{"compound": "InSb2S4Cl", "space_group": "C2/m", "experimental value": "band gap = 1.8 eV (UV-vis diffuse reflectance)", "method": "HSE06", "computed bandgap energy [eV]": 2.2}
{"compound": "eldfellite (NaFe(SO₄)₂)", "method": "r2SCAN+U", "average volume per atom [Å3/atom]": 12}
{"compound": "LuCrB4", "space_group": "Cmmm", "system": "no spin", "method": "r2SCAN", "heat of formation [eV per atom]": -0.7}
{"compound": "K₂TlRhF₆", "space_group": "#146", "method": "r2SCAN", "average volume per atom [Å3/atom]": 17}
{"compound": "Lu₃O₄Cl", "space_group": "#166", "method": "HSE06", "computed lowest direct bandgap [eV]": 5.18, "ρ [g/cm^3]": 8.54}
{"compound": "Y₂MnO₄", "space_group": "#55", "method": "r2SCAN", "net magnetization [μB per atom]": 0.0}
{"compound": "PaF5", "space_group": "I422", "method": "HSE06", "computed lowest direct bandgap [eV]": 4.62}
{"compound": "La₂IrO₆", "space_group": "#13", "method": "r2SCAN", "net magnetization [μB per atom]": 0.0}
{"compound": "Rb₂MgSe₂", "space_group": "#72", "method": "r2SCAN+rVV10", "heat of formation [eV per atom]": -1.5}
{"compound": "Ba2SrI5Br", "space_group": "Pm", "method": "r2SCAN+rVV10", "net magnetization [μB per atom]": 0.0}
{"compound": "CeRu₆B₅", "space_group": "#174", "method": "r2SCAN", "net magnetization [μB per atom]": 0.0}
{"compound": "Cu₂IO₆", "space_group": "#3", "method": "r2SCAN+rVV10", "remark": "the magnetic order is undecided", "net magnetization [μB per atom]": 0.0}
{"compound": "LiScZnP₂", "space_group": "#156", "method": "r2SCAN", "heat of formation [eV per atom]": -1.0}
{"compound": "MnH₂", "space_group": "#225", "method": "r2SCAN", "ρ [g/cm^3]": 5.10, "ΔE vs. competing phases [meV/atom]": 13, "E_coh [eV per atom]": 2.68, "DOS at the Fermi level [per eV per atom]": 0.37}
{"compound": "InNbO₄", "space_group": "#13", "method": "HSE06", "computed bandgap energy [eV]": 4.8}
{"compound": "K₂O₃(ClO₄)", "space_group": "#63", "method": "r2SCAN", "remark": "the magnetic order is undecided", "max. atomic moment [μ_B]": 0.31, "net magnetization [T]": 0.08, "FM stabilisation energy against the most favourable competing order [meV per magnetic atom]": 0.0}
{"compound": "RaBa2WO6", "space_group": "I4/m", "method": "r2SCAN", "heat of formation [eV per atom]": -2.8}
{"compound": "Li₄SnS₄", "space_group": "#80", "experimental value": "Li4SnS4 (orthorhombic, Pnma): density = 2.6 g/cm³ (100 K, X-ray density)", "method": "r2SCAN", "ρ [g/cm^3]": 2.29, "ΔE vs. competing phases [meV/atom]": 63, "E_coh [eV per atom]": 3.52}
{"compound": "NbVMo₂B₄", "space_group": "#38", "method": "r2SCAN", "average volume per atom [Å3/atom]": 10}
{"compound": "LiMn₈Ge₃", "space_group": "#44", "system": "double counting: fixed, kelvin: 600", "method": "PBEsol+DMFT at 600 K with a fixed double counting, paramagnetic", "charge gap of the paramagnetic DMFT solution [eV]": 0.0, "maximum persistent local magnetic moment along one axis in the paramagnetic state (DMFT) [μ_B]": 3.2, "largest equal-time local moment along one axis in DMFT [μ_B]": 3.47}
{"compound": "MgPd2Ag", "space_group": "I4/mmm", "method": "r2SCAN", "Young's modulus E [GPa]": 103}
{"compound": "TlPaS₃", "space_group": "#221", "method": "r2SCAN+rVV10", "shear modulus G [GPa]": 30, "Young's modulus E [GPa]": 80}
{"compound": "CsWCl₄", "space_group": "#63", "method": "r2SCAN+U", "average volume per atom [Å3/atom]": 32}
{"compound": "CaEuSc2O5", "space_group": "Cmcm", "method": "r2SCAN", "heat of formation [eV per atom]": -3.5}
{"compound": "Sr2EuBiO6", "space_group": "R-3", "method": "r2SCAN+rVV10", "ρ [g/cm^3]": 6.92, "ΔE vs. competing phases [meV/atom]": 17, "E_coh [eV per atom]": 5.12}
{"compound": "AcSiO₂N", "space_group": "#5", "method": "r2SCAN", "ρ [g/cm^3]": 6.54, "E_coh [eV per atom]": 6.45}
{"compound": "TaVCN", "space_group": "#160", "method": "r2SCAN", "shear modulus G [GPa]": 164, "Young's modulus E [GPa]": 417}
{"compound": "Cd3AsI3", "space_group": "Pm", "method": "r2SCAN+rVV10", "heat of formation [eV per atom]": -0.5}
{"compound": "K₂SiN₂", "space_group": "#72", "system": "without spin polarization", "method": "r2SCAN+rVV10", "shear modulus G [GPa]": 22, "Young's modulus E [GPa]": 58}
{"compound": "Cu₂TiF₈", "space_group": "#2", "method": "r2SCAN+U", "heat of formation [eV per atom]": -2.6}
{"compound": "RbClO₄", "space_group": "#62", "experimental value": "volume = 16.82 Å³/atom (diffraction)", "method": "r2SCAN+rVV10", "average volume per atom [Å3/atom]": 16}
{"compound": "β-LiAsSe₂", "experimental value": "volume = 21.74 Å³/atom (100 K, diffraction)", "method": "r2SCAN", "average volume per atom [Å3/atom]": 23}